DFT results

compound, symmetry, case, theory, remark, result, experiment
ceria (CeO2), Fm-3m, -, PBEsol+D4, without LO-TO splitting, highest-frequency Γ mode without LO–TO splitting 441 cm⁻¹, "highest zone-centre phonon 464 cm⁻¹ (cubic fluorite, ceramic, 300 K, Raman scattering)"
tetragonal Ca5Se4Te, I4/m, -, r²SCAN, doubtful, electron effective mass 0.39 m₀, -
tetragonal Rb2PdF5, P4/mmm, -, r2SCAN+SOC, -, volume per atom 19 Å³/atom, -
orthorhombic Al3Ni2, Immm, -, GGA-PBEsol, -, wavenumber of the lowest-lying optical phonon at the Brillouin zone centre (negative if imaginary) 90.69 cm⁻¹, -
tiemannite (mercuric selenide), -, -, GGA-PBEsol, -, highest zone-center phonon frequency of the computed cell 166.2 cm⁻¹, -
tetragonal Zr6IrPd, I4/mmm, -, PET-OMat-S (machine-learned potential), -, bulk modulus K 115 GPa, -
tetragonal BeZnTe2, P-4m2, -1.6% uniaxial strain along [110], LDA+U, -, calculated Eg 1.5 eV, -
cubic CaLaPdGa, F-43m, -, mBEEF, -, calculated Eg 0.0 eV, -
orthorhombic GeSi5, Imm2, at 4 GPa, GGA-PBEsol, -, wavenumber of the lowest-lying optical phonon at the Brillouin zone centre (negative if imaginary) 105.5 cm⁻¹; average κL at 300 K 52.73 W/(m·K); average κL at 300 K (isotopically pure) 57.17 W/(m·K), -
trigonal magnesia, P3m1, -, r²SCAN, -, a 3.256 Å; cell parameter along the c axis 15.49 Å; density 2.824 g/cm³; nearest-neighbor distance averaged over all atoms 1.973 Å; smallest first-neighbour distance of oxygen 1.970 Å; distance from oxygen to the furthest atom in its first coordination sphere 1.995 Å, "MgO (periclase, Fm-3m): density 3.58 g/cm³ (298 K)"
cubic zinc fluorosilicate, Fm-3m, -, HSE, -, formation enthalpy -3.0 eV/atom, -
monoclinic Mg3HgTe4, Pm, -, HSE, -, calculated Eg 1.9 eV, -
trigonal ScAlWO6, P-31c, -, r2SCAN+D3(BJ)-ATM, -, formation enthalpy -2.9 eV/atom, -
hexagonal CaPtGe, P6_3/mmc, -, r²SCAN, -, ρλ along the c-axis 14.52 10⁻¹⁶ Ω m², -
monoclinic K2YBiSe3S, Pm, -, GGA-PBEsol, -, formation enthalpy -1.3 eV/atom, -
Tl2HgSiSe4, I-42m, -, HSE, -, wavenumber of the lowest-lying optical phonon at the Brillouin zone centre (negative if imaginary) 14.05 cm⁻¹, -
orthorhombic VMoP2, Pmc2_1, 2 + 2 superlattice, HSE, doubtful: it includes the strain energy of another functional's geometry, formation enthalpy -0.8 eV/atom, -
BaFBr, Pnma, -, HSE, -, calculated min. direct gap 5.996 eV, BaFBr (P4/nmm): band gap 8.3 eV (excitation spectrum threshold)
rhombohedral SnGe3, R3m, "+1.5% biaxial strain in the (0001) plane, other dimensions held", HSE, -, calculated Eg 0.0 eV, -
ilmenite-type SnTiO3, R-3, -, r²SCAN, -, wavenumber of the lowest-lying optical phonon at the Brillouin zone centre (negative if imaginary) 81.94 cm⁻¹; in-plane (⊥ c) lattice thermal conductivity at 300 K 12.96 W/(m·K); κph ∥ c at 300 K 1.606 W/(m·K), -
trigonal Ga2BP3, P3m1, +1.2% uniaxial strain along [0001], GLLB-SC, -, calculated Eg 1.5 eV, -
cubic Mo6GaSi, Pm-3, -, TPSS, -, volume per atom 15 Å³/atom, -
tetragonal YTeF, P4/nmm, -, HSE, -, "density 5.183 g/cm³; nearest-neighbor distance averaged over all atoms 2.876 Å; a 4.855 Å; cell parameter along the c axis 6.401 Å; ⟨dNN⟩ (Te site, 4-fold coordination) 3.020 Å", -
rhombohedral CaHOF, R3m, +1.6% biaxial strain in the (0001) plane, SevenNet-l3i5 (machine-learned potential), without LO-TO splitting, highest-frequency Γ mode without LO–TO splitting 3505 cm⁻¹, -
tetragonal HfZrTi2As2, I4mm, -, HSE, -, bulk modulus K 151 GPa, -
trigonal CaMn2O8, P-3m1, -, vdW-DF2, -, volume per atom 16 Å³/atom, -
tetragonal SrAu2O2, I4_1/amd, -, HSE, -, calculated Eg 2.4 eV, -
rhombohedral Cd4ZnSTe4, R3m, -0.5% biaxial strain in the (11-20) plane, r²SCAN, -, strain energy per atom 0.372 meV per atom; mean in-plane stress (negative in compression) -0.375 GPa, -
tetragonal EuAg2Si2, I4/mmm, -, PET-OMat-S (machine-learned potential), -, volume per atom 20 Å³/atom, volume 19.48 Å³/atom (diffraction)
hexagonal Ti2PtAgAl2, P-6m2, -, SCAN+rVV10, -, calculated Eg 0.0 eV, -
tetragonal BaNi2P2, I4/mmm, +3.6% biaxial strain in the (001) plane, HSE, -, calculated Eg 0.0 eV, "unstrained BaNi2P2 (122 type, I4/mmm): band gap 0 eV (a metal, no gap)"
hexagonal CsSrCO3F, P-6m2, -0.75% biaxial strain in the (11-20) plane, r2SCAN+D3(BJ)-ATM, -, wavenumber of the lowest-lying optical phonon at the Brillouin zone centre (negative if imaginary) 92.46 cm⁻¹; average high-frequency dielectric constant 2.469; zero-frequency electronic refractive index (directional average) 1.571, -